Calculated properties

| Crystal | Space group | Theory | Calculated band gap Eg [eV] | measured |
|---|---|---|---|---|
| Ag2CuPSe4 | I-42m | HSE06 | 0.89 | - |
| Ag2GeTeS2 | Cc | r²SCAN | 0.94 | - |
| ZnSe2 | P-421m | r²SCAN | 1.47 | - |
| Bi3InTa4O16 | P1 | HSE06 | 4.19 | - |
| cubic ZrRhAs | F-43m, cubic | DD-r2SCANH with spin-orbit coupling | 1.68 | - |
| cubic Ca7ZnIn16O32 | P-43m, cubic | r2SCANh | 3.38 | - |
| wurtz-kesterite Li2ZnSnS4 | - | HSE06 | 3.42 | band gap 2.87 eV (powder, diffuse reflectance) |
| monoclinic K3GdBr3Cl3 | P21, monoclinic | HSE06 | 5.86 | - |
| Li15Nb16O48 | R3 | r²SCAN | 0.00 | - |
| trigonal Ba17Ca9LaO27 | P3m1, trigonal | PBE0 | 0.00 | - |
| tetragonal CuC2H4SI | P4/n, tetragonal | HSE06 | 2.62 | - |
| hexagonal ordered In0.75Ga0.25N | P63mc, hexagonal | HSE06 | 1.10 | - |
| orthorhombic LiSr2NH2 | Pnma, orthorhombic | r²SCAN | 1.80 | - |
| tetragonal SbXe8I7F56 | I4, tetragonal | HSE06 | 4.55 | - |
| orthorhombic LaGaO3 | Pnma | HSEsol | 5.66 | band gap 4.4 eV |
| monoclinic LaLu31O32(O2)16 | Cm, monoclinic | HSE06 | 5.87 | - |
| cubic Ba24W7TeO48 | Fm-3m, cubic | HSE06 | 4.22 | - |
| monoclinic Ag2ZnIn2S5 | Cm, monoclinic | DD-RSH-CAM with spin-orbit coupling | 1.69 | - |
| trigonal Ge5As2Te8 | P-3m1, trigonal | HSE06 | 0.25 | - |
| orthorhombic AgBiI4 | Imma, orthorhombic | HSE06 | 1.84 | AgBiI4 (rudorffite, hexagonal setting, R-3m): band gap 1.72 eV (powder, UV-vis diffuse reflectance) |
| monoclinic CuCrP2S6 | C2, monoclinic | HSE06 | 1.87 | - |
| K2SnSe3 | P21/c | HSE06 | 2.54 | - |
| Lu24Cu7NbO48 | P1 | r2SCAN+U | 0.52 | - |
| orthorhombic CaY4O6 | Cmcm, orthorhombic | r²SCAN | 0.00 | - |